Computed values

We ran PBE+D3(BJ) on trigonal ReW3S4Se4 (space group P3m1) and found that its volume is 18 Å³/atom.
We ran PET-MAD-S 1.6 (machine-learned potential) on monoclinic Ga2Te3 (space group Cc) and found that its volume is 32 Å³/atom.
We ran PBE on rutile HfO2 (+1.5% biaxial strain in the (001) plane) and found that its volume is 13 Å³/atom. When unstrained HfO2 (P21/c) is measured, the volume is 11.53 Å³/atom (diffraction).
When tetragonal ordered PbSe0.5Te0.5 (space group P4/mmm) (-0.75% uniaxial strain along [110]) is calculated with GFN1-xTB (tight binding), the volume is 28 Å³/atom.
When Ru7Rh2Pt5 (space group P3m1) is calculated with r2SCAN, the volume is 14 Å³/atom.
We ran r2SCAN on spinel Y2CdS4 (space group Fd-3m) and found that its volume is 25 Å³/atom.
When rhombohedral Pt5Ti5Ge3Si2 (space group R3m) (+1.2% biaxial strain in the (0001) plane) is calculated with SevenNet-0 (machine-learned potential), the volume is 18 Å³/atom.
We ran LDA on monoclinic MgSiO3 (space group C2/m) (-3% biaxial strain in the (100) plane) and found that its volume is 9 Å³/atom. Measurements on unstrained MgSiO3 (Pbca) find a volume of 10.40 Å³/atom (diffraction).